{"compound": "tetragonal ZrNi2Si2", "space_group": "I4/mmm", "system": "sheared by +6.75% between the [100] and [001] axes", "method": "DFT (PBEsol)", "density of states within about 0.2 eV of the Fermi level [states/eV per atom]": 0.574, "energy relative to the unstrained cell [meV/atom]": 19.64, "shear stress [GPa]": 6.962}
{"compound": "rhombohedral Ni2PdSn4", "space_group": "R-3m", "method": "PET-OMat-S (machine-learned potential)", "lowest optical phonon at the zone centre (negative if imaginary) [cm⁻¹]": 76.56}
{"compound": "rhombohedral LiLaTi2O6", "space_group": "R3", "method": "hybrid DFT (HSE06)", "density [g/cm³]": 4.961, "mean distance to the nearest neighbour [Å]": 1.948, "lattice constant a [Å]": 5.389, "lattice constant c [Å]": 13.48, "mean distance from the La site to its 6 nearest neighbours [Å]": 2.497}
{"compound": "hexagonal InHF2", "space_group": "P63/mmc", "method": "DFT (r2SCAN)", "hole mass (harmonic mean over directions) [m_e]": 2.039, "shear modulus (Hill average) [GPa]": 1.44, "Young's modulus (Hill average) [GPa]": 4.23, "elastic constant C11 [GPa]": 29.49, "elastic constant C12 [GPa]": 24.39}
{"compound": "ω-WB2", "observed": "band gap = 0 eV (metallic, no gap)", "method": "hybrid DFT (HSE06)", "calculated band gap [eV]": 0.00}
{"compound": "trigonal AgCu4In3", "space_group": "P3m1", "method": "DFT (PBEsol)", "remark": "doubtful", "lattice constant c [Å]": 17.16}
{"compound": "trigonal CoAl5", "space_group": "P-3m1", "system": "in the unit cell of PtAl5", "method": "PBEsol+DMFT", "calculated band gap [eV]": 0.00}
{"compound": "orthorhombic Mn5Fe3", "space_group": "Cmmm", "method": "DFT (LDA)", "net magnetic moment [μB per atom]": 0.00}
{"compound": "orthorhombic Na3BiSe4", "space_group": "Cmmm", "method": "DFT (PBEsol)", "density [g/cm³]": 4.916, "mean distance to the nearest neighbour [Å]": 2.916, "lattice constant a [Å]": 9.528, "lattice constant b [Å]": 11.85, "lattice constant c [Å]": 3.554, "mean distance from the Na site to its first shell of neighbours [Å]": 3.010}
{"compound": "tetragonal TaVP2O10", "space_group": "P4mm", "system": "at p = 2 GPa", "method": "hybrid DFT (HSE06)", "change in volume [%]": -2.778}
{"compound": "monoclinic Ni4Co2AuIn3", "space_group": "Pm", "method": "hybrid DFT (HSE06)", "calculated band gap [eV]": 0.00}
{"compound": "cubic BiTe", "space_group": "F-43m", "method": "optB86b-vdW", "density of states within about 0.4 eV of the Fermi level [states/eV per atom]": 0.830}
{"compound": "A-Gd2O3", "system": "(11-20) plane strained biaxially by -0.8%", "method": "DFT (PBEsol)", "remark": "doubtful", "mean electron effective mass [electron masses]": 3.15}
{"compound": "orthorhombic Ce2O2Cl5", "space_group": "Cmmm", "system": "-2.25% biaxial strain parallel to (010), zero out-of-plane strain", "method": "DFT (PBEsol)", "density of states within about 0.2 eV of the Fermi level [states/eV per atom]": 0.578, "energy relative to the unstrained cell [meV/atom]": 12.33, "mean in-plane stress, positive in tension [GPa]": -3.735}
{"compound": "tetragonal ordered SnCd0.5Zn0.5Se2", "space_group": "I-42m", "method": "DFT (r2SCAN)", "remark": "doubtful", "hole mass (harmonic mean over directions) [m_e]": 0.531}
{"compound": "cubic Ba2PtNiS6", "space_group": "Fm-3m", "method": "PBEsol+DMFT", "largest lasting moment of a d shell in the paramagnet [μB]": 0.117, "largest instantaneous moment of a d shell [μB]": 1.059, "mass enhancement of the quasiparticles": 1.043}